formula, space group, system, method, remark, result, experiment
monoclinic Ta2NbOs3Rh6, "C2/m, No. 12", -, RPA@r²SCAN, -, enthalpy of formation -0.43 eV/atom, -
rutile VO2, P42/mnm, +1% uniaxial strain along [110], PBEsol, -, volume 9.7 Å³/atom, unstrained VO2 (P42/mnm): volume 9.77 Å³/atom (diffraction)
orthorhombic Ti2AgB2, "Cmmm, No. 65", -, HSE06, -, lowest optical phonon frequency at Γ (imaginary shown as negative) 145.7 cm⁻¹, -
monoclinic Na2WO2F4, "C2/m, No. 12", -, HSE06, -, enthalpy of formation -2.50 eV/atom, -
bromellite (BeO), -, +1.5% (11-20) biaxial strain, Tersoff (force field), -, elastic strain energy 5.211 meV per atom; mean in-plane stress (negative in compression) 7.324 GPa, -
Pd2Ag2Al, I4/mmm, -, HSE06, -, incompressibility 120 GPa, -
orthorhombic Cu2ZnSiS4, -, +0.75% (001) biaxial strain, DD-RSH-CAM, -, computed band gap 3.26 eV, "unstrained Cu2ZnSiS4 (wurtz-stannite, Pmn21): band gap 2.97 eV (300 K, indirect)"
tetragonal Y2RuAl, "P4/mmm, No. 123", -, r2SCAN, -, e-ph resistivity at 300 K (I ∥ ab) 18.47 micro-ohm cm; e-ph resistivity at 300 K (I ∥ c) 15.88 micro-ohm cm; electron-phonon mass enhancement parameter λ 0.318; mean free path l_e of conduction electrons at 300 K 9.297 nm, -
tetragonal Nb2Ni, "I4/mcm, No. 140", -, TM, -, DOS within ~0.2 eV of E_F 1.166 states/eV per atom, -
Au2CuVTe4, P-42m, -, PBEsol, doubtful, ε_s 15.0, -
Lu2MnCo2, Immm, -, LDA, -, computed band gap 0.00 eV, -
tetragonal LiZnPO4, "I-4, No. 82", under uniaxial strain of +1% in the [100] direction, r2SCAN, -, volume 11.8 Å³/atom, unstrained LiZnPO4 (Cc): volume 11.97 Å³/atom (diffraction)
CdHf3N4, Pm-3m, -, PBEsol, -, incompressibility 253 GPa, -
tetragonal CdIn2GeAs4, "I-42m, No. 121", at the lattice parameters of CdIn2SiAs4, PBEsol, -, computed band gap 0.00 eV, -
monoclinic AgHBrI, "Pm, No. 6", -, PET-MAD-S 1.6 (machine-learned potential), without LO-TO splitting, highest-frequency Γ mode without LO–TO splitting 2324 cm⁻¹, -
orthorhombic Ta3NbCo2, "Fmm2, No. 42", -, HSE06, -, θ_D from elastic constants 291.8 K, -
tetragonal CdGeN2, "I-4m2, No. 119", -, rev-vdW-DF2, without LO-TO splitting, highest-frequency Γ mode without LO–TO splitting 870 cm⁻¹, -
cubic Si3As4, "Fd-3m, No. 227", -, PBEsol+D3(BJ), -, DOS within ~0.4 eV of E_F 0.433 states/eV per atom, -
tetragonal ZrPt5As, "P4/mmm, No. 123", -, OFR2, -, volume 16.5 Å³/atom, -
Y6NbSe12, R-3, -, MACE-MPA-0 (machine-learned potential), -, enthalpy of formation -1.53 eV/atom, -
TaAgAl, Imma, -, r2SCAN, -, volume 16.3 Å³/atom, -
BaSrCaAs2, Cmc21, -, PBEsol, -, lowest optical phonon frequency at Γ (imaginary shown as negative) 53.48 cm⁻¹, -
tetragonal YTa2Ru3, "P4/mmm, No. 123", -, PBEsol, -, DOS within ~0.2 eV of E_F 0.737 states/eV per atom; VRH shear modulus G 76.65 GPa; Hill-averaged Young's modulus 201.2 GPa; elastic tensor component C11 347.3 GPa; elastic tensor component C12 111.1 GPa; elastic tensor component C13 116.2 GPa, -
monoclinic YIn5O9, "Cm, No. 8", -, SevenNet-0+D3(BJ) (machine-learned potential), -, volume 12.8 Å³/atom, -